Calculated properties

compound & space group & system & method & remark & result & observed \\
\hline
N & Immm & - & DD-r2SCANH & - & theoretical E$_{gap}$ 14.87 eV & N2 (Pa-3): optical gap 8.5 eV (film, 6 K, VUV absorption) \\
VFe$_{5}$Al$_{2}$ & R$\bar{3}$m & - & MACE-MPA-0 (machine-learned potential) & without LO-TO splitting & maximum zone-center phonon frequency (no LO-TO splitting) 357 1/cm & - \\
CrAu$_{2}$Ni & I$\bar{4}$m2 & -3.6% strain applied along the [110] axis & DFT (PBEsol) & - & atomic volume 14.2 Å^3/atom & - \\
PdAg$_{2}$CuIn$_{2}$ & P3m1 & - & optB86b-vdW & doubtful: it includes the strain energy of another functional's geometry & ΔH$_{f}$ -0.11 eV atom⁻¹ & - \\